Computed values

According to PBEsol on HSE06 bands + spin-orbit coupling, CdAlAsS (space group R3m) (remark: doubtful) has an electron mobility (directional average, 300 K) of 788.7 cm²/(V s), an electron mobility in the ab plane at 300 K of 736.7 cm²/(V s), an electron mobility along the c axis at 300 K of 892.7 cm²/(V s), an orientation-averaged mobility of holes at 300 K of 125.8 cm²/(V s), a hole drift mobility μ_p (⊥ c, T = 300 K) of 170.0 cm²/(V s) and a hole mobility along the c axis at 300 K of 37.17 cm²/(V s). At the PBEsol level, BaCu2Te2 (space group P-3m1) shows a calculated energy band gap of 0.5 eV. At the PET-OMAD-S (machine-learned potential) level, ordered Mg0.75Hg0.25S0.5Se0.5 (space group Pmm2, no. 25) shows an incompressibility of 51 GPa. At the r2SCAN level, Na3HgF6 (space group R3, no. 146) shows a volume per atom of 14 Å^3/atom. At the r2SCAN level, RbMgTlF4 (space group I4mm) (+1.2% biaxial strain in the (001) plane) shows a cell length a of 4.079 Å, a cell length c of 13.91 Å, a crystallographic density D_x of 5.599 g/cc, an average nearest-neighbour interatomic distance of 2.241 Å, a minimum distance from Tl to its nearest neighbors of 2.854 Å and a maximum first-shell bond length around thallium of 2.976 Å. At the r2SCAN level, ordered Cd0.5Hg0.25Zn0.25Se0.75S0.25 (space group Pmm2, no. 25) (biaxially strained by -2.4% in the (001) plane) shows a lowest zone-center optical phonon frequency (negative if imaginary) of 16.70 cm-1. According to r2SCAN, CsCd4As3 (space group P4/mmm) has an incompressibility of 30 GPa. According to HSE06, Mg2SSe (space group R-3m) (-1% biaxial strain in the (0001) plane) has a calculated lowest direct band-gap energy E_dir of 3.730 eV, a ΔE vs. the undeformed cell of 2.073 meV atom⁻¹ and an average in-plane stress (tensile positive) of -1.679 GPa. At the r2SCAN level, ordered In0.5Ga0.5As0.25Sb0.75 (space group P-4m2, no. 115) (remark: without LO-TO splitting) shows a highest-frequency Γ mode without LO–TO splitting of 219 cm-1. According to HSE06, YScGe2O7 (space group C2, no. 5) has a calculated energy band gap of 5.9 eV. According to rMS-RPBEl, ordered Ba0.75Sr0.25S0.25Se0.75 (space group Pmmm, no. 47) has a hole eff. mass (directional harmonic avg.) of 0.579 m₀ and a mixing energy relative to Ba4SSe3 and Sr4SSe3 in the Pmmm structure of 8.392 meV atom⁻¹. At the PET-OMat-S (machine-learned potential) level, magnesium difluoride (MgF2) (space group Pa-3, no. 205) shows a volume per atom of 10 Å^3/atom. As measured, MgF2 (P42/mnm) has a volume of 10.88 Å³/atom (diffraction).